r²SCAN+rVV10 run on h-BN, at 4 GPa finished: calculated minimum direct energy gap = 5.006 eV; vs expt.: BN (hexagonal (layered), P63/mmc): smallest direct gap = 6.42 eV (film, 300 K, photocurrent excitation spectroscopy)
HSE06 run on Al3BN3P (P3m1) finished: calculated minimum direct energy gap = 2.483 eV